DFT results

MoNb₂TaS₈ (Pmm2) by MS1 -> theoretical energy gap 0.00 eV
Al₂CaS₄ (I422) by evGW0@r²SCAN -> theoretical energy gap 5.35 eV; vs measured: Al2CaS4 (Fddd): band gap = 4.63 eV (single crystal, 300 K, optical energy gap)
SiCl₃ (R3̄), -2.4% biaxial strain in the (0001) plane, other dimensions held by HSE06+D3 -> theoretical energy gap 6.38 eV
Pt₃SnZrSe₁₀ (P3m1), +1.6% biaxial strain in the (0001) plane, other dimensions held by DFT-LDA -> theoretical energy gap 0.00 eV